PBEsol run on Ni7Co5 in Cmmm, #65 finished: mean spin polarisation of the phonon-limited current = 93 %, max. current spin polarization P_max over all directions (e–ph scattering only) = 96 %, absolute value of the average spin polarisation of the phonon-limited current = 93 %, phonon contribution to the resistivity at T = 300 K along the best-conducting axis = 1.95 micro-ohm cm
the Boltzmann equation for a metal (r2SCAN, scaled by Ziman's formula, with PBEsol's spin-orbit correction) run on Hf4B2BiS in P-6m2, #187, spin-orbit: if heavy finished: phonon-limited resistivity at 77 K from the Ziman formula (r2SCAN, including any spin-orbit correction) = 5.30 micro-ohm cm
r2SCAN+U with independent particles and r2SCAN+U's gap run on Ti2O3 in Immm, #71, gap: own, wavelength: 390, thickness: 30 finished: spread in the absorption edge across light polarizations = 0.10 eV, optical absorption coefficient α at 390 nm = 6.40 per μm, photovoltaic efficiency limit for an absorber thickness of 30 nm = 1.6 %, IPA optical dielectric constant = 5.36 [experiment: Ti2O3 (R-3c): electronic permittivity = 27.7 (along c, IR reflectance oscillator fit)]
r2SCAN run on NbZr5N6 in P-3m1, #164, spin polarization neglected finished: formation enthalpy = -1.8 eV atom⁻¹
r2SCAN+rVV10 run on AlGaAgKO4 in P2_1, #4 finished: splitting between the lowest and next conduction bands at the conduction band minimum = 3.52 eV, closest approach in energy of the top valence band to the next lower band around the VBM = 0.01 eV, smallest principal effective mass of holes = 3.37 m_e, m_h* along the heaviest direction = 19.17 m_e, absolute VBM offset between spin channels = 0.00 eV, vertical energy spacing from the valence band edge to the next band below = 0.12 eV
HSE06 run on orthorhombic BiSbSe3 in Pnma, #62 finished: calculated band gap E_g = 1.3 eV
r2SCAN+rVV10 run on 1T-SnSe2 in P-3m1 finished: mean atomic volume = 26 Å^3/atom [experiment: volume = 25.73 Å³/atom (diffraction)]
r2SCAN run on Cr2ZrVO6 in P-31c finished: mean atomic volume = 11 Å^3/atom
HSE06 run on Zn2Ge5N8 in Cmc2_1, #36 finished: calculated minimum vertical gap between the valence and conduction bands = 2.98 eV, calculated band-gap energy (incl. SOC) = 2.97 eV
Boltzmann equation in PET-MAD, on a structure that the potential relaxed and DFT didn't run on AlLaBa3SiO8 in Pc, #7, temperature: 300 finished: off-diagonal fraction κ_OD/κ_L at 300 K (phonon Boltzmann transport, MLFF) = 35.81 %, proportion of heat-carrying phonon scattering due to 4-phonon interactions at 300 K (Peierls-Boltzmann equation, machine-learning force field) = 10.8 %, mean free path above which phonons carry half of the heat at 300 K (Boltzmann transport, machine-learned potential) = 10.2 nm, κ_ph(300 K) along a from Boltzmann transport with a machine-learned force field = 1.13 W/m-K, b-axis lattice thermal conductivity at 300 K (machine-learned interatomic potential, phonon BTE) = 1.31 W/m-K, c-axis lattice thermal conductivity at 300 K from the Boltzmann transport equation with a machine-learned potential = 0.98 W/m-K
r2SCAN run on SnGeTe2 in Cc, #9 finished: maximum directional lattice thermal conductivity at 300 K from the Boltzmann transport equation with r2SCAN = 1.66 W/m-K
r2SCAN run on BeZnO2 in I-42d, #122 finished: formation enthalpy = -2.3 eV atom⁻¹
r2SCAN run on NiTaMgLiK4As4 in I222, #23 finished: bulk modulus K = 31 GPa
r2SCAN run on ZnNaP in P4/nmm, #129 finished: density = 3.56 g cm⁻³, decomposition energy (negative if stable) = 21 meV/atom, cohesion energy = 2.51 eV atom⁻¹
r2SCAN run on Ta3NbC4 in Cmmm finished: shear modulus G = 228 GPa, elastic modulus = 558 GPa
r2SCAN+U run on Mn2AgLaSr3O9 in P321, #150, temperature: 300 (remark: without scattering by spins) finished: phonon thermal conductivity κ_ph in the direction where it is highest, from the Boltzmann equation with r2SCAN+U at 300 K = 2.66 W/m-K, average κ_L at 300 K without isotope scattering (r2SCAN+U, phonon BTE) = 2.10 W/m-K, r2SCAN+U phonon thermal conductivity in the a direction at 300 K from Boltzmann transport theory = 1.78 W/m-K, b-axis κ_L at 300 K from the phonon BTE with r2SCAN+U = 1.78 W/m-K, lattice thermal conductivity along the c axis at 300 K (BTE, r2SCAN+U) = 2.66 W/m-K